Simulation summary

Formula  Space group  Case  Functional  Remark  Result  lab value
rhombohedral Ga₅AlP₂As₄  R3  +3.6% uniaxial deformation along [11̄00], cell otherwise fixed  GGA-PBEsol  -  energy relative to the unstrained cell 11.52 meV/atom; uniaxial stress, positive in tension 4.546 GPa  -
cubic TiV₃CN₃  Pm3̄m  -  HSE  without LO-TO splitting  top optical phonon 624 cm⁻¹  -
rhombohedral CdHg₆S₇  R3m  -  HSE  -  volume 25.9 Å³ per atom  -
monoclinic ZrTiHfS₆  Cm  -  MACE-MPA-0+D3(BJ) (machine-learned potential)  -  shear modulus (Hill average) 25.59 GPa; Young's modulus (Hill average) 64.45 GPa; Poisson's ratio (Hill average) 0.260  -
tetragonal CdPb₄SSe₄  I4̄m2  -  HISS  -  computed band gap 1.17 eV  -
monoclinic Ba₂Ag₂Se₃  C2/m  -  r²SCAN  -  computed band gap 1.56 eV  -
monoclinic Sb₂Te₃  C2/m  -  MACE-MPA-0+D3(BJ) (machine-learned potential)  -  volume 31.5 Å³ per atom  Sb2Te3 (R-3m): volume = 31.24 Å³/atom (diffraction)
tetragonal Ta₂HfC₂Si  I4mm  -  vdW-DF3-opt2  -  energy of formation -0.38 eV per atom  -
Sc2SiGeTe6  R3  -  rVV10  -  bulk modulus 28 GPa  -
hexagonal CuSnBi  P6₃mc  -  HISS  without LO-TO splitting  top optical phonon 166 cm⁻¹  -
MgAl2O4  Imma  -  HSE  doubtful: it includes the strain energy of another functional's geometry  energy of formation -3.10 eV per atom  MgAl2O4 (spinel, Fd-3m): formation enthalpy = -2299.9 kJ/mol
tetragonal YRu₂GeSi  I4mm  +2% equibiaxial strain in (001)  WC  doubtful: the average over energy may be far from the value at the Fermi level itself, and can even change the other way  density of states within about 0.2 eV of the Fermi level 0.472 states/eV per atom  -